Mn₃AlC [Pm3̄m, cubic] was studied in DFT (PBEsol), where its G-modulus equals 148 GPa and its Young's modulus E equals 369 GPa.

Ag₅Al₃ [C2/m, monoclinic] was studied in DFT (r2SCAN), where its G-modulus equals 33 GPa and its Young's modulus E equals 89 GPa.

La₂ZrO₅ [Pnma, orthorhombic] was studied in DFT (r2SCAN), where its G-modulus equals 72 GPa and its Young's modulus E equals 189 GPa.

BaZrO3 [I4/mcm] was studied in DFT (r2SCAN), where its G-modulus equals 97 GPa and its Young's modulus E equals 243 GPa. When BaZrO3 (Pm-3m) is measured, the shear modulus is 103 GPa and the Young's modulus is 240.5 GPa (polycrystal, 96% dense, 298 K).

Mg4Hg3Ga [P4/mmm] was studied in r²SCAN+rVV10, where its G-modulus equals 16 GPa and its Young's modulus E equals 43 GPa.

Within r²SCAN+U, perovskite RbUO₃ is found to have a G-modulus of 75 GPa.

Within DFT (r2SCAN), NaMg₃Hg₂ [Pmma, orthorhombic] is found to have a G-modulus of 19 GPa and a Young's modulus E of 48 GPa.

Ca₂Pd₃Sb₄ [I4/mmm, tetragonal] was studied in DFT (r2SCAN), where its G-modulus equals 20 GPa and its Young's modulus E equals 53 GPa.

Ca₃LaIn₄ [R3̄m, rhombohedral] was studied in r²SCAN+rVV10, where its G-modulus equals 22 GPa and its Young's modulus E equals 57 GPa.

PtTeO₄ [C2/c, monoclinic] was studied in DFT (r2SCAN), where its G-modulus equals 19 GPa and its Young's modulus E equals 49 GPa.

Ta₂Te₄O₁₃ [Pc, monoclinic] was studied in DFT (r2SCAN), where its G-modulus equals 32 GPa and its Young's modulus E equals 81 GPa.

Within DFT (r2SCAN), MnAl2Si [P63/mmc] is found to have a G-modulus of 85 GPa and a Young's modulus E of 210 GPa.

Within r²SCAN+rVV10, VTe [P4/nmm, tetragonal] is found to have a G-modulus of 18 GPa and a Young's modulus E of 43 GPa.

TiCuSiAs [P4/nmm] was studied in DFT (r2SCAN), where its G-modulus equals 77 GPa and its Young's modulus E equals 194 GPa.

Ir₃B₂ [Fdd2, orthorhombic] was studied in DFT (r2SCAN), where its G-modulus equals 87 GPa and its Young's modulus E equals 238 GPa.

Fe₃Co₄Si [I4/mmm, tetragonal] was studied in DFT (r2SCAN), where its G-modulus equals 122 GPa and its Young's modulus E equals 306 GPa.